First-principles data

| Compound | Space group | Case | Method | Workfunction [eV] | experimental value |
|---|---|---|---|---|---|
| VO2 | - | thin film exposing the (100) face, thickness ≈ 11 Å, S substituted for the outermost O | DFT (PBEsol) | 5.81 | - |
| SnCdP2 | R3m, No. 160 | (11-20) facet, film 6.2 angstroms in thickness | DFT (PBEsol) | 5.14 | - |
| Ni2SrGe2 | I4/mmm, No. 139 | (101) facet, film 7.7 angstroms in thickness | DFT (PBE) | 4.38 | - |
| VS2 | P-3m1, No. 164 | 2D sheet, 2-layer | DFT (LDA) | 5.76 | - |
| ReMoS4 | Pmma, No. 51 | 2D sheet, 2-layer | rev-vdW-DF2 | 4.42 | - |
| LiHg3 | - | (0001) film, about 7 Å thick, with Au for the outermost Hg | DFT (LDA) | 4.62 | - |
| PtCoSi4 | R-3m, No. 166 | (11-20) facet, film 7.8 angstroms in thickness | DFT (PBEsol) | 5.09 | - |
| C | Fmmm, No. 69 | 2D sheet, 1 monolayer | rev-vdW-DF2 | 4.40 | C (graphene monolayer, P63/mmc): work function 4.4 eV (monolayer, UPS) |
| Zr2CAl MAX phase | P63/mmc | (10-10) surface, 8.5 Å film | DFT (r2SCAN) | 3.79 | - |
| InNi2La2 | P4/mbm, No. 127 | (101) facet, film 3.5 angstroms in thickness | DFT (PBE) | 2.54 | - |
| FeB-type HfSi | Pnma, No. 62 | (001) facet, film 10.5 angstroms in thickness | SCAN | 4.12 | - |
| B2 AlCo | Pm-3m, No. 221 | (110) facet, film 11.9 angstroms in thickness | DFT (PBEsol) | 4.97 | - |